PBE+U predicts that Na6FeB4O10 (space group P-1) has a lattice constant a of 3.860 angstrom, a unit-cell parameter b of 7.734 angstrom and a length of lattice vector c of 10.36 angstrom.

Measurements on Sb2SeTe2 (R-3m) find a = 4.188, c = 29.937 Å (tetradymite type). PBE+D3(BJ) predicts that tetradymite-type Sb<sub>2</sub>SeTe<sub>2</sub> has a lattice constant a of 4.188 angstrom, a length of lattice vector c of 29.31 angstrom, a ρ<sub>calc</sub> of 6.463 g/cm3 and an average nearest-neighbor distance ⟨d<sub>NN</sub>⟩ of 2.987 angstrom.

PBE+U gives HgCrSbO<sub>4</sub> (space group Pnma) a lattice constant a of 11.40 angstrom, a unit-cell parameter b of 6.827 angstrom and a length of lattice vector c of 5.978 angstrom.

DFT (PBE) predicts that ordered Hf<sub>0.4</sub>Ti<sub>0.6</sub>N (space group R-3m) (-1% biaxial strain in the (0001) plane) has a lattice constant a of 3.068 angstrom, a length of lattice vector c of 38.03 angstrom, a ρ<sub>calc</sub> of 9.172 g/cm3, an average nearest-neighbor distance ⟨d<sub>NN</sub>⟩ of 2.169 angstrom, a shortest Ti–neighbor distance in the first coordination shell of 2.142 angstrom and a d<sub>max</sub> from Ti to its first coordination shell of 2.157 angstrom.

DFT (PBE) predicts that Ti<sub>3</sub>W<sub>4</sub> (space group Fmmm) (-0.8% uniaxial strain along [001]) has a lattice constant a of 3.176 angstrom, a unit-cell parameter b of 4.564 angstrom, a length of lattice vector c of 31.55 angstrom, a ρ<sub>calc</sub> of 12.76 g/cm3, an average nearest-neighbor distance ⟨d<sub>NN</sub>⟩ of 2.722 angstrom and a shortest Ti–neighbor distance in the first coordination shell of 2.725 angstrom.

r2SCAN meta-GGA gives ordered GeS<sub>0.5</sub>Se<sub>0.5</sub> (space group R-3m) a lattice constant a of 3.893 angstrom, a length of lattice vector c of 19.04 angstrom, a ρ<sub>calc</sub> of 5.108 g/cm3 and an average nearest-neighbor distance ⟨d<sub>NN</sub>⟩ of 2.733 angstrom.

DFT (PBEsol) predicts that HfTi<sub>5</sub>N<sub>6</sub> (space group C2/m) (+1.6% uniaxial strain along [100]) has a lattice constant a of 9.687 angstrom, a unit-cell parameter b of 4.253 angstrom, a length of lattice vector c of 6.016 angstrom, a ρ<sub>calc</sub> of 7.093 g/cm3, an average nearest-neighbor distance ⟨d<sub>NN</sub>⟩ of 2.095 angstrom and a shortest N–neighbor distance in the first coordination shell of 2.065 angstrom.

DFT (PBE) predicts that Rh<sub>7</sub>Ni<sub>2</sub>Zn<sub>3</sub>C<sub>3</sub> (space group Pmma) has a lattice constant a of 11.09 angstrom, a unit-cell parameter b of 2.761 angstrom and a length of lattice vector c of 11.88 angstrom.

DFT (PBE) predicts that Al2GaInSb4 (space group P-4m2) (uniaxial strain ε = -2% along [110]) has a lattice constant a of 4.445 angstrom, a length of lattice vector c of 12.72 angstrom, a ρ<sub>calc</sub> of 4.795 g/cm3, an average nearest-neighbor distance ⟨d<sub>NN</sub>⟩ of 2.716 angstrom, a shortest Ga–neighbor distance in the first coordination shell of 2.704 angstrom and a d<sub>max</sub> from Ga to its first coordination shell of 2.704 angstrom.

DFT (PBEsol) predicts that InCu<sub>3</sub>O<sub>2</sub> (space group R-3m) (at 10 GPa) has a lattice constant a of 5.415 angstrom, a length of lattice vector c of 9.624 angstrom, a ρ<sub>calc</sub> of 6.878 g/cm3, an average nearest-neighbor distance ⟨d<sub>NN</sub>⟩ of 1.897 angstrom, a shortest O–neighbor distance in the first coordination shell of 1.821 angstrom and a d<sub>max</sub> from O to its first coordination shell of 1.821 angstrom.

DFT (PBEsol) gives TaSbO<sub>5</sub> (space group I4mm) (at 5 GPa) a lattice constant a of 5.277 angstrom, a length of lattice vector c of 8.974 angstrom, a ρ<sub>calc</sub> of 5.087 g/cm3, an average nearest-neighbor distance ⟨d<sub>NN</sub>⟩ of 1.881 angstrom, a shortest Ta–neighbor distance in the first coordination shell of 1.829 angstrom and a d<sub>max</sub> from Ta to its first coordination shell of 1.906 angstrom.

In the lab, unstrained LiAlO2 (R-3m) shows a = 2.799, c = 14.18 Å. In the lab, unstrained LiAlO2 (α, R-3m) shows a density of 3.41 g/cm³. DFT (PBE) predicts that alpha-LiAlO<sub>2</sub> (space group R-3m) (+1.6% uniaxial strain along [1-100]) has a lattice constant a of 2.861 angstrom, a length of lattice vector c of 14.34 angstrom, a ρ<sub>calc</sub> of 3.263 g/cm3, an average nearest-neighbor distance ⟨d<sub>NN</sub>⟩ of 1.977 angstrom, a shortest Al–neighbor distance in the first coordination shell of 1.930 angstrom and a d<sub>max</sub> from Al to its first coordination shell of 1.956 angstrom.